First-principles data

MgGa2Se4 (magnesium gallium selenide) in Fd-3m
functional: MACE-MPA-0 (machine-learned potential)
lowest optical-branch frequency at the BZ center (negative for an imaginary mode): 42.35 cm⁻¹

AuCa2Zn6 in P-3m1
functional: DFT (PBEsol)
lowest optical-branch frequency at the BZ center (negative for an imaginary mode): 75.95 cm⁻¹

Br4FLi5 in R-3m
functional: DFT (PBEsol)
remark: without LO-TO splitting
highest phonon wavenumber at q = 0 (without LO–TO splitting): 404 cm⁻¹

Mg2SiTe4 in I-42m
functional: PET-MAD-S 1.6+D3(BJ) (machine-learned potential)
E_f: -0.60 eV per atom

BCaO3 in P1
functional: DFT (PBEsol)
Debye temperature from elastic constants: 514.3 K

BSi2As in I-42d, +1.5% biaxial strain in the (001) plane
functional: hybrid DFT (HSE06)
average volume per atom: 16.4 Å³ per atom

Al2GaGe2IrSc3 in Amm2
functional: LDA (VWN)
average DOS within approximately ±0.2 eV of the Fermi level: 0.288 states/eV per atom

TeO3 (tellurium trioxide) in R-3c
functional: hybrid DFT (HSE06)
calculated energy band gap: 2.92 eV
expt.: band gap = 3.25 eV (VF3-type rhombohedral (phase I, beta-TeO3), powder)

SrFI in P4/nmm
functional: PBEsol+SOC
calculated minimum vertical band gap: 3.883 eV

As2Ga7Sb5 in R3m
functional: DFT (PBEsol)
average volume per atom: 26.8 Å³ per atom

CuNiRhSi in F-43m
functional: AM05
E_f: -0.49 eV per atom

BrI3Sn in P21
functional: HSE06+D3(BJ)
remark: without LO-TO splitting
highest phonon wavenumber at q = 0 (without LO–TO splitting): 262 cm⁻¹